DFT results

Zn2GeSiP4 (I-4) (at 300 K) was studied in r²SCAN, where its κL,a equals 31 W/m-K, its b-axis lattice thermal conductivity equals 31 W/m-K and its κL along c equals 29 W/m-K.
α-gallium oxide (temperature: 600 K) was studied in r²SCAN, where its lattice thermal conductivity κL equals 7.1 W/m-K, its isotopically pure κph equals 7.1 W/m-K, its lattice thermal conductivity of a polycrystal with 100 nm grains equals 5.3 W/m-K, its lattice thermal diffusivity αL equals 1.8 mm²/s, its isochoric volumetric heat capacity equals 3.95 MJ/(m³ K) and its anharmonic phonon linewidth as a percentage of phonon frequency (weighted by heat capacity) equals 4.4.
SrPb2O2Se (P21/m) (at 300 K) was studied in r²SCAN, where its κL,a equals 0.81 W/m-K, its b-axis lattice thermal conductivity equals 2.1 W/m-K and its κL along c equals 0.90 W/m-K.
Within r2SCAN+U, pyrochlore Er2Mn2O7 (temperature: 600 K) is found to have a lattice thermal conductivity κL of 2.6 W/m-K, an isotopically pure κph of 2.6 W/m-K, a lattice thermal conductivity of a polycrystal with 100 nm grains of 2.1 W/m-K, a lattice thermal diffusivity αL of 0.74 mm²/s, an isochoric volumetric heat capacity of 3.52 MJ/(m³ K) and an anharmonic phonon linewidth as a percentage of phonon frequency (weighted by heat capacity) of 5.3.
Within r2SCAN+rVV10, Cd1 Na2 S1 Te1 (P3m1) (temperature: 300 K) is found to have a κL,a of 1.3 W/m-K, a b-axis lattice thermal conductivity of 1.3 W/m-K and a κL along c of 0.82 W/m-K.
Experimentally, GaS (P63/mmc) has a thermal conductivity of 10 W/(m K) (single crystal, in the basal plane, 295 K, steady-state heat flow). gallium(II) sulfide (C2/m) (temperature: 300 K) was studied in r2SCAN+rVV10, where its κL,a equals 4.5 W/m-K, its b-axis lattice thermal conductivity equals 24 W/m-K and its κL along c equals 5.8 W/m-K.
SrCaZnP2 (Cmc21) (at 600 K) was studied in r²SCAN, where its κL,a equals 2.2 W/m-K, its b-axis lattice thermal conductivity equals 1.2 W/m-K and its κL along c equals 1.5 W/m-K.
Ga1 La2 O6 Sc1 (P21/c) (temperature: 600 K) was studied in r²SCAN, where its lattice thermal conductivity κL equals 2.6 W/m-K, its isotopically pure κph equals 2.6 W/m-K, its lattice thermal conductivity of a polycrystal with 100 nm grains equals 2.1 W/m-K, its lattice thermal diffusivity αL equals 0.83 mm²/s, its isochoric volumetric heat capacity equals 3.11 MJ/(m³ K) and its anharmonic phonon linewidth as a percentage of phonon frequency (weighted by heat capacity) equals 6.2.
In the lab, SrSnO3 (Pnma) shows a thermal conductivity of 4.5 W/(m K) (polycrystal, 295 K). Within r²SCAN, orthorhombic strontium stannate (Pnma) (temperature: 300 K) is found to have a κL,a of 4.9 W/m-K, a b-axis lattice thermal conductivity of 5.0 W/m-K and a κL along c of 4.8 W/m-K.
α-Ga4GeO8 (temperature: 600 K) was studied in r²SCAN, where its κL,a equals 4.5 W/m-K, its b-axis lattice thermal conductivity equals 10 W/m-K and its κL along c equals 5.7 W/m-K.
Ba4NiO6 (R-3c) (at 600 K) was studied in r2SCAN+U, where its lattice thermal conductivity κL equals 1.6 W/m-K, its isotopically pure κph equals 1.6 W/m-K, its lattice thermal conductivity of a polycrystal with 100 nm grains equals 1.4 W/m-K, its lattice thermal diffusivity αL equals 0.70 mm²/s, its isochoric volumetric heat capacity equals 2.36 MJ/(m³ K) and its anharmonic phonon linewidth as a percentage of phonon frequency (weighted by heat capacity) equals 5.5.
F5 Ga1 Mg1 (C2221) (temperature: 300 K) was studied in r²SCAN, where its lattice thermal conductivity κL equals 6.0 W/m-K, its isotopically pure κph equals 6.0 W/m-K, its lattice thermal conductivity of a polycrystal with 100 nm grains equals 4.1 W/m-K, its lattice thermal diffusivity αL equals 1.9 mm²/s, its isochoric volumetric heat capacity equals 3.06 MJ/(m³ K) and its anharmonic phonon linewidth as a percentage of phonon frequency (weighted by heat capacity) equals 2.0.
Within r²SCAN, beryllium diphosphide (C2/c) (temperature: 300 K) is found to have a lattice thermal conductivity κL of 86 W/m-K, an isotopically pure κph of 86 W/m-K, a lattice thermal conductivity of a polycrystal with 100 nm grains of 24 W/m-K, a lattice thermal diffusivity αL of 45 mm²/s, an isochoric volumetric heat capacity of 1.92 MJ/(m³ K) and an anharmonic phonon linewidth as a percentage of phonon frequency (weighted by heat capacity) of 0.22.
Within r2SCAN+U, iron(III) tantalate (P2/c) (temperature: 300 K) is found to have a lattice thermal conductivity κL of 9.3 W/m-K, an isotopically pure κph of 9.3 W/m-K, a lattice thermal conductivity of a polycrystal with 100 nm grains of 5.9 W/m-K, a lattice thermal diffusivity αL of 3.3 mm²/s, an isochoric volumetric heat capacity of 2.84 MJ/(m³ K) and an anharmonic phonon linewidth as a percentage of phonon frequency (weighted by heat capacity) of 1.8.
Within r²SCAN, chalcopyrite CuBS2 (temperature: 600 K) is found to have a κL,a of 4.9 W/m-K, a b-axis lattice thermal conductivity of 4.9 W/m-K and a κL along c of 5.6 W/m-K.
Within r²SCAN, N4 Sr1 W1 Zn2 (I-42m) (temperature: 600 K) is found to have a κL,a of 3.9 W/m-K, a b-axis lattice thermal conductivity of 3.9 W/m-K and a κL along c of 2.6 W/m-K.
CdGa4Sb4Se (R3m) (at 300 K) was studied in r2SCAN+rVV10, where its κL,a equals 13 W/m-K, its b-axis lattice thermal conductivity equals 13 W/m-K and its κL along c equals 7.5 W/m-K.
Within r²SCAN, F4 K1 Sm1 (Pnma) (temperature: 600 K) is found to have a κL,a of 1.5 W/m-K, a b-axis lattice thermal conductivity of 2.2 W/m-K and a κL along c of 1.1 W/m-K.
B2AsP (P-4m2) (at 600 K) was studied in r²SCAN, where its κL,a equals 180 W/m-K, its b-axis lattice thermal conductivity equals 180 W/m-K and its κL along c equals 130 W/m-K.
Within r²SCAN, PtSn4 (Ccce) (at 300 K) (remark: metallic, and in good metals electrons carry most of the heat; the lattice part leaves out scattering by electrons, so may be too high) is found to have a lattice thermal conductivity κL of 2.7 W/m-K, an isotopically pure κph of 2.7 W/m-K, a lattice thermal conductivity of a polycrystal with 100 nm grains of 1.7 W/m-K, a lattice thermal diffusivity αL of 1.6 mm²/s, an isochoric volumetric heat capacity of 1.69 MJ/(m³ K) and an anharmonic phonon linewidth as a percentage of phonon frequency (weighted by heat capacity) of 1.8.
Ge2 S3 Sb1 (P21/m) (temperature: 300 K) was studied in r2SCAN+rVV10 (remark: metallic, and in good metals electrons carry most of the heat; the lattice part leaves out scattering by electrons, so may be too high), where its lattice thermal conductivity κL equals 2.3 W/m-K, its isotopically pure κph equals 2.3 W/m-K, its lattice thermal conductivity of a polycrystal with 100 nm grains equals 1.8 W/m-K, its lattice thermal diffusivity αL equals 1.4 mm²/s, its isochoric volumetric heat capacity equals 1.64 MJ/(m³ K) and its anharmonic phonon linewidth as a percentage of phonon frequency (weighted by heat capacity) equals 3.0.
MgMn2O4 (I41/amd) (at 600 K) was studied in r2SCAN+U, where its lattice thermal conductivity κL equals 9.6 W/m-K, its isotopically pure κph equals 9.6 W/m-K, its lattice thermal conductivity of a polycrystal with 100 nm grains equals 6.5 W/m-K, its lattice thermal diffusivity αL equals 2.8 mm²/s, its isochoric volumetric heat capacity equals 3.49 MJ/(m³ K) and its anharmonic phonon linewidth as a percentage of phonon frequency (weighted by heat capacity) equals 2.4.
B2 O6 S1 (Ibam) (temperature: 600 K) was studied in r²SCAN, where its κL,a equals 4.6 W/m-K, its b-axis lattice thermal conductivity equals 4.0 W/m-K and its κL along c equals 5.3 W/m-K.
Be1 Cd1 O2 (Pna21) (temperature: 600 K) was studied in r²SCAN, where its κL,a equals 3.3 W/m-K, its b-axis lattice thermal conductivity equals 4.2 W/m-K and its κL along c equals 4.1 W/m-K.